Formula, Symmetry, Method, Remark, ΔH_f [eV atom⁻¹], lab value
NiPtIrSi3, "R3m, #160", DFT (LDA), doubtful: it includes the strain energy of another functional's geometry, -0.43, -
Cu2Sb, "Fm-3m, #225", DFT-PBEsol, -, 0.18, "Cu2Sb (P4/nmm): formation enthalpy = -12 kJ/mol, or -0.04 eV/atom (thermochemical compilation)"